Calculated properties

DFT-PBEsol gives neutral V_{Ge} (site 3 of 3) in SnGe3Si6 (No. 44) (relative to the pure elements, supercell of 30 atoms) (remark: doubtful: a label or description may not fit the structure that was computed) an E_form of 1.10 eV.

HISS predicts that a (100)-oriented Sc4Bi2O surface (No. 139) (thickness t = 8.6 Å) has an electron work function of 3.50 eV.

DFT-HSE06 gives a (11-20)-oriented Ba2Pd6GaAs surface (No. 166) (thickness t = 9.9 Å) a theoretical E_gap of 0.00 eV.

TASK predicts that a (110)-oriented MgAuIn surface (No. 216) (thickness t = 6.8 Å) has an electron work function of 3.74 eV.

DFT-HSE06 gives Zr5Mo (No. 123) a D(E) averaged from about 0.4 eV below to about 0.4 eV above EF of 1.178 states/eV per atom.

As measured, undoped BeO (wurtzite, P63mc) has a band gap of 10.6 eV. DSH gives neutral He_{i} in BeO (No. 176) (36-site supercell) a theoretical largest gap near EF of 10.95 eV and a theoretical occupied-unoccupied gap of 10.95 eV.

r2SCAN+SOC gives Ti5Ga2N3 (No. 166) a D(E) averaged from about 0.4 eV below to about 0.4 eV above EF of 0.446 states/eV per atom.

DFT-r2SCAN gives hexagonal Rb2GeF6 (No. 186) a theoretical largest gap near EF of 7.283 eV and a theoretical occupied-unoccupied gap of 7.283 eV.

As measured, bulk HgSe (F-43m) has a band gap of 0.0 eV (zero-gap material). DFT-HSE06 gives a (100)-oriented HgSe surface (No. 31) (thickness t = 9.8 Å) a theoretical E_gap of 0.79 eV.

DFT-PBEsol gives a (001)-oriented TiNb5Mo6 surface (No. 71) (thickness t = 6.8 Å) a D(E) averaged from about 0.2 eV below to about 0.2 eV above EF of 1.179 states/eV per atom.

DFT-r2SCAN predicts that Nb3W3Al2 (No. 155) has a cell volume per atom of 16.3 Å³ per atom.

DFT (LDA) gives a (100)-oriented HfS surface (No. 109) (thickness t = 11.8 Å) an ionization potential (IP) of 4.21 eV.